First-principles data

- RbK2LaI6 (R3, #146), point defect V_I^{0} (site 2 of 2), 30 atoms/cell: HISS calculated width of the largest electronic gap close to EF 3.760 eV, calculated E_gap (HOMO-LUMO) 0.975 eV, total spin moment per cell 1 Bohr magnetons, largest atomic spin magnetic moment 0.258 Bohr magnetons
- Pb2Sn3HgS6 (P1, #1): r2SCAN calculated width of the largest electronic gap close to EF 0.289 eV, calculated E_gap (HOMO-LUMO) 0.289 eV
- ZnGa4GeN6 (Cm, #8), point defect B_Ga (site 1 of 2), substitution level 1/12: HSE06 calculated width of the largest electronic gap close to EF 2.647 eV, calculated E_gap (HOMO-LUMO) 2.647 eV
- clinoenstatite-type MgGeO3, point defect P_O (site 2 of 3), substitution level 1/24: HSE06 calculated width of the largest electronic gap close to EF 1.776 eV, calculated E_gap (HOMO-LUMO) 1.776 eV, total spin moment per cell 1 Bohr magnetons, largest atomic spin magnetic moment 0.384 Bohr magnetons [experiment: undoped MgGeO3 (Pbca): optical gap = 5.68 eV (polycrystal, 295 K, diffuse reflectance)]
- In2TeSe (Cm, #8), point defect Sb_Se, substitution level 1/9: HSE06+D3(BJ) calculated width of the largest electronic gap close to EF 0.664 eV, calculated E_gap (HOMO-LUMO) 0.000 eV
- In6AlP7 (R3m, #160), point defect Ga_In (site 2 of 6), substitution level 1/18: BEEF-vdW calculated width of the largest electronic gap close to EF 0.908 eV, calculated E_gap (HOMO-LUMO) 0.908 eV
- Pb4SSe3 (P21/m, #11): r2SCAN0 calculated width of the largest electronic gap close to EF 1.592 eV, calculated E_gap (HOMO-LUMO) 1.592 eV
- Ba4Ta2O9 (P63/m), Mn substituting for Ta, 1 in 4: r2SCAN+rVV10 calculated width of the largest electronic gap close to EF 1.443 eV, calculated E_gap (HOMO-LUMO) 0.427 eV
- TlMnAlF6 (P312), S substituting for F, 1 in 18: HSE06 calculated width of the largest electronic gap close to EF 2.466 eV, calculated E_gap (HOMO-LUMO) 1.823 eV, total spin moment per cell 14 Bohr magnetons, largest atomic spin magnetic moment 4.465 Bohr magnetons
- InGa5AlP7 (Imm2, #44), point defect Cd_Ga (site 3 of 5), substitution level 1/10: HSE06 calculated width of the largest electronic gap close to EF 1.722 eV, calculated E_gap (HOMO-LUMO) 0.000 eV
- Li2InGaSe4 (I-4, #82), point defect Pb_Ga, substitution level 1/5: BEEF-vdW calculated width of the largest electronic gap close to EF 0.973 eV, calculated E_gap (HOMO-LUMO) 0.208 eV
- Cd3Zn2S3Te2 (Cm, #8): HISS calculated width of the largest electronic gap close to EF 1.872 eV, calculated E_gap (HOMO-LUMO) 1.872 eV
- InAlS3 (P63/mmc, #194): LDA calculated width of the largest electronic gap close to EF 0.910 eV, calculated E_gap (HOMO-LUMO) 0.910 eV
- BaZrO3 (I4/mcm, #140), point defect Ca_Zr, substitution level 1/8: HSE06 calculated width of the largest electronic gap close to EF 4.351 eV, calculated E_gap (HOMO-LUMO) 0.000 eV, total spin moment per cell 2 Bohr magnetons, largest atomic spin magnetic moment 0.245 Bohr magnetons [experiment: undoped BaZrO3 (perovskite, Pm-3m): band gap = 5.0 eV (powder, optical spectroscopy)]
- Mg3Zn4S2Se5 (R3m, #160), point defect Sb_S (next to 4 Zn), substitution level 1/6: HSE06 calculated width of the largest electronic gap close to EF 1.088 eV, calculated E_gap (HOMO-LUMO) 0.714 eV, total spin moment per cell 1 Bohr magnetons, largest atomic spin magnetic moment 0.280 Bohr magnetons
- HgZn4S2Te3 (Cm, #8), point defect Hg_Zn^{0} (site 2 of 4), 30 atoms/cell: PBEsol calculated width of the largest electronic gap close to EF 0.318 eV, calculated E_gap (HOMO-LUMO) 0.318 eV